Simulation summary

[r2SCAN+rVV10] PtAuSe4 in C2/m, 197Au Mössbauer spectrum: quadrupole splitting (Au) = -1.25 mm/s, field gradient Vzz (Au) = -11.7 ×10²¹ V/m², field gradient's asymmetry (Au) = 0.13
[r2SCAN with HSE06 band edges] BaZnAsF in P4/nmm, Co on Zn's site, in the growth that favours it most: formation energy with Fermi level at valence band top (charge 0) = 0.40 eV
[r2SCAN+U] MoCaO3 in P2_1/c: volume = 12 Å³/atom; vs expt.: MoCaO3 (Pnma): volume = 11.84 Å³/atom (diffraction)
[r2SCAN+rVV10] ThAuTlTe3 in Cmcm, 197Au Mössbauer spectrum: quadrupole splitting (Au) = -0.45 mm/s, field gradient Vzz (Au) = -4.22 ×10²¹ V/m², field gradient's asymmetry (Au) = 0.22
[r2SCAN] ZnPtZr2 in P4/mmm: field gradient Vzz (Pt) = -19.4 ×10²¹ V/m², field gradient's asymmetry (Pt) = 0.00
[r2SCAN] AuPd6Pu in P4/mmm, 197Au Mössbauer spectrum: quadrupole splitting (Au) = 0.12 mm/s, field gradient Vzz (Au) = 1.13 ×10²¹ V/m², field gradient's asymmetry (Au) = 0.00
[HSE06] NdKTe2 in R-3m: undoped Seebeck coefficient with scattering by density of states (900 K) = -64 μV/K
[r2SCAN] Ir2Lu2O7 in Fd-3m, 193Ir Mössbauer spectrum: quadrupole splitting (Ir) = -1.46 mm/s, field gradient Vzz (Ir) = -9.46 ×10²¹ V/m², field gradient's asymmetry (Ir) = 0.00
[r2SCAN + spin-orbit coupling] SnZnP14 in Pnma (remark: The undoped crystal's own electrons and holes change the coefficient by 10 μV/K or more up to 10¹⁸ per cm³ at 900 K, and the second set's often at heavier doping and lower temperature too. Those values hang on the gap, and on giving electrons and holes the same relaxation time. r2SCAN usually makes a gap too narrow. In the DFT code and without spin-orbit coupling, HSE06 gives these bands a gap of 1.88 eV): undoped carriers of each sign (600 K) = 3.1e+14 per cm³
[r2SCAN shifted to the HSE06 gap + spin-orbit coupling] PtBaF in R-3m: direct absorption at 589 nm = 21 per μm
[r2SCAN] AlIr2HfCa in I-4m2: quadrupole coupling size (Hf) = 906 MHz, highest NQR line (Hf) = 194 MHz, field gradient Vzz (Ir) = -21.3 ×10²¹ V/m², field gradient's asymmetry (Ir) = 0.58, quadrupole coupling size (Ir) = 421 MHz, highest NQR line (Ir) = 222 MHz
[r2SCAN] Pt2CoSc8 in C2/m: Curie temperature = 79 K, mean field temperature = 102 K, Curie Weiss temperature = 102 K, magnon bandwidth = 84 meV
[r2SCAN+rVV10] NpTm3K3S8 in R-3m (remark: 4f levels left out): formation energy with spin-orbit coupling = -2.120 eV/atom
[PBE0] alpha-Al2O3 in R-3c, Cl on O's site next to La on Al's site: transition level above valence band (+2/+1) = 0.96 eV
[r2SCAN+rVV10] AgSrSb2 in P4/nmm: daylight through a 10 nm film = 67 %
[r2SCAN + spin-orbit coupling] KGdO2 in R-3m: orbital moments (spins along a, Gd) = 0.016 μB, orbital moments (spins along [0.16 0.32 1], Gd) = 0.018 μB
[r2SCAN] thenardite (Na2SO4), T = 300 K: lattice thermal conductivity within one 100 nm grain (a) = 1.6 W/(m K), lattice thermal conductivity within one 100 nm grain (b) = 1.8 W/(m K), lattice thermal conductivity within one 100 nm grain (c) = 2.3 W/(m K)
[r2SCAN] SrIr in P63/mmc, 193Ir Mössbauer spectrum: quadrupole splitting (Ir) = 3.33 mm/s, field gradient Vzz (Ir) = 21.6 ×10²¹ V/m², field gradient's asymmetry (Ir) = 0.00
[r2SCAN+rVV10] I41md TaAs(001) on I4/mmm CaO2(001): interface dipole = -1.20 eV
[r2SCAN] 6H-perovskite Ir2YBa3O9, 193Ir Mössbauer spectrum: quadrupole splitting (Ir) = 4.92 mm/s, field gradient Vzz (Ir) = 31.9 ×10²¹ V/m², field gradient's asymmetry (Ir) = 0.00
[r2SCAN] CuIrLaCa in Amm2, 193Ir Mössbauer spectrum: isomer shift against Ir metal (Ir) = 2.31 mm/s, quadrupole splitting (Ir) = -3.01 mm/s, field gradient Vzz (Ir) = -17.2 ×10²¹ V/m², field gradient's asymmetry (Ir) = 0.92
[r2SCAN + spin-orbit coupling] BaB2Se6 in Cmce: undoped conductivity over relaxation time (900 K) = 2.2e-05 ×10¹⁸ per Ω m s
[r2SCAN] Li2VO6P in Pna2_1, T = 300 K: four phonon percent of heat carrying phonons scattering = 7
[r2SCAN + spin-orbit coupling] In4Co5Fe in P4/mmm: orbital moments (spins along c, Fe) = 0.050 μB, orbital moments (spins along a, Fe) = 0.050 μB
[r2SCAN with HSE06 band edges] CuNb13O33 in C2/m, W on Nb's site, site 4i at 0.07 0 0.73, in the growth that favours it most (remark: further charges may be stable; By its imaginary polar vibration the perfect crystal would distort at 0 K, and these numbers are for the undistorted form): formation energy with Fermi level at valence band top (charge +1) = -1.12 eV, formation energy with Fermi level at valence band top (charge 0) = 0.85 eV
[r2SCAN with HSE06 band edges] Ba2Bi2O5 in P21/c, Ni on Bi's site, in the growth that favours it most: formation energy with Fermi level at valence band top (charge +3) = -0.15 eV, formation energy with Fermi level at valence band top (charge +2) = 0.68 eV, formation energy with Fermi level at valence band top (charge +1) = 0.68 eV
[HSE06] CuIn2PS2 in I-4m2, N on S's site (remark: further charges may be stable): transition level above valence band (0/-1) = 0.48 eV, transition level below conduction band (0/-1) = 0.49 eV
[r2SCAN] Ba2Mg6RhZn in R-3m: mean Bader charge (Ba) = 1.07 e, mean Bader charge (Mg) = 1.03 e, mean Bader charge (Rh) = -4.70 e, mean Bader charge (Zn) = -3.61 e
[HSE06] GaInZnO4 in R3m, potassium substitutional on zinc: transition level above valence band (0/-1) = 0.71 eV, transition level below conduction band (0/-1) = 2.32 eV
[r2SCAN] Ti5Te4 in I4/m, Ti 2p level, reference: titanium, in space group 194: binding energy shift = -0.32 eV, screening part of the shift = -0.16 eV
[r2SCAN + spin-orbit coupling] CaGe2 in P-3m1 (remark: The undoped crystal's own electrons and holes change the coefficient by 10 μV/K or more up to 10²⁰ per cm³ at 300 K, up to 10²⁰ at 600 K and up to 10²⁰ at 900 K, and the second set's often at heavier doping and lower temperature too. Those values, of which some even have their sign reversed, hang on the overlap, and on giving electrons and holes the same relaxation time. r2SCAN can close a real gap. HSE06 gives these bands no gap): undoped conductivity over relaxation time (c, 300 K) = 51 ×10¹⁸ per Ω m s, undoped conductivity over relaxation time (c, 600 K) = 47 ×10¹⁸ per Ω m s, undoped conductivity over relaxation time (c, 900 K) = 48 ×10¹⁸ per Ω m s
[r2SCAN] La6ScZn2 in C2/m: quadrupole coupling size (Zn) = 6.53 MHz, highest NQR line (Zn) = 1.90 MHz